DFT results

Crystal & Symmetry & System & Functional & Remark & Result & lab value \\
\hline
NbRuNiCu & P-1 & - & SevenNet-0 (machine-learned potential) & doubtful: it relaxed to a cell whose proportions differ from the given one's by over 8% & average volume per atom 14 Å³/atom & - \\
Ni$_2$Co$_3$ & R$\bar{3}$m, no. 166 & - & DFT-PBEsol & - & stiffness matrix element C13 122.6 GPa; stiffness matrix element C33 463.8 GPa; stiffness matrix element C44 104.6 GPa; largest local magnetic moment (spin contribution) 1.675 μB; Poisson's ratio (Hill) 0.279; longitudinal acoustic velocity (polycrystalline average) 6.528 km/s & - \\
MgScRh4 & F-43m & on the lattice of MgLaRh4 & PBEsol+DMFT & - & long-time d-shell moment in the paramagnet (maximum over sites) 0.114 μB; largest instantaneous d-electron local moment 1.232 μB; quasiparticle mass enhancement 1.208 & - \\
BaSr$_2$Ca$_3$As$_6$ & R32, no. 155 & - & PET-MAD-S 1.6+D3(BJ) (machine-learned potential) & - & formation energy from the elements -1.3 eV atom⁻¹ & - \\
Al$_2$B$_3$P$_4$Sb & R3m, no. 160 & - & hybrid DFT (HSE06) & - & average volume per atom 16 Å³/atom & - \\
K2SnPbF6 & Pm & - & DD-r2SCANH & - & calculated bandgap energy 6.5 eV & - \\
PtAu & P6$_3$/mmc, no. 194 & - & SG4 & - & formation energy from the elements 0.0 eV atom⁻¹ & - \\
CsMg$_2$Cd$_2$As$_3$ & Pmmm, no. 47 & - & HSEsol & - & calculated bandgap energy 1.2 eV & - \\
SrMgAg & I4/mmm, no. 139 & - & DFT-PBEsol & - & bulk modulus K 33 GPa & - \\
Bi$_6$O$_8$S & R$\bar{3}$, no. 148 & - & DFT (r2SCAN) & - & bulk modulus K 18 GPa & - \\
ScAl$_2$N$_3$ & Imm2, no. 44 & - & DFT (r2SCAN) & - & formation energy from the elements -1.6 eV atom⁻¹ & - \\
In3Ga2As4Sb & R3m & at 1.5 GPa & DFT (r2SCAN) & - & relative volume change -2.456 % & - \\
YNi$_2$Cu$_4$ & I4/mmm, no. 139 & constrained to the YNi$_2$Zn$_4$ lattice & DFT-PBEsol & - & c-axis electron-phonon resistivity at room temperature 30.81 μΩ·cm; electron-phonon coupling strength λ 0.224; electron mean free path (EMFP) at room temperature 9.449 nm & - \\
AuCuIn2O4 & P-6m2 & at 4 GPa & vdW-DF3-opt2 & doubtful: the gap is so narrow that the bands may be crossed or inverted & calculated bandgap energy 0.1 eV & - \\
ScAlO$_3$ & R3c, no. 161 & - & SG4 & - & average volume per atom 10 Å³/atom & ScAlO3 (Pnma): volume = 9.30 Å³/atom (293 K, diffraction) \\
Ti$_3$Au & P4/mmm, no. 123 & +2% biaxial strain parallel to (001) & HSE12s & - & calculated bandgap energy 0.0 eV & unstrained Ti3Au (A15, Pm-3n): band gap = 0 eV (a metal, no gap) \\
LaAu$_2$Ge$_2$ & I4/mmm, no. 139 & - & MACE-MPA-0 (machine-learned potential) & - & formation energy from the elements -0.6 eV atom⁻¹ & - \\
Sr$_3$LaY$_3$O$_9$ & R3, no. 146 & - & DFT (r2SCAN) & doubtful & harmonic average of the effective mass of holes over crystal directions 2.282 m0 & - \\
Ba2LaNbO6 & I4/m & -1.6% uniaxial strain along [100] & revM11 & - & calculated min. direct gap 10.33 eV & - \\
beta-cristobalite-type GeO$_2$ & I$\bar{4}$2d, no. 122 & +3% biaxial strain parallel to (001), zero out-of-plane strain & hybrid DFT (HSE06) & - & calculated bandgap energy 5.7 eV & unstrained GeO2 (rutile, P42/mnm): band gap = 4.68 eV \\
Sc$_4$S$_3$O$_4$ & Amm2, no. 38 & - & SCAN+rVV10 & - & formation energy from the elements -3.1 eV atom⁻¹ & - \\
Ba$_2$SrS$_3$ & P$\bar{3}$m1, no. 164 & - & PET-MAD-S 1.6+D3(BJ) (machine-learned potential) & - & average volume per atom 31 Å³/atom & - \\
V$_3$Rh$_5$ & Amm2, no. 38 & - & DFT-PBEsol & - & electron-phonon coupling strength λ 0.607; electron mean free path (EMFP) at room temperature 2.987 nm & - \\
ordered Mg$_{0.5}$Cd$_{0.5}$O & R$\bar{3}$m, no. 166 & +2.4% biaxial strain parallel to (0001) & mTASK & - & calculated bandgap energy 2.8 eV & - \\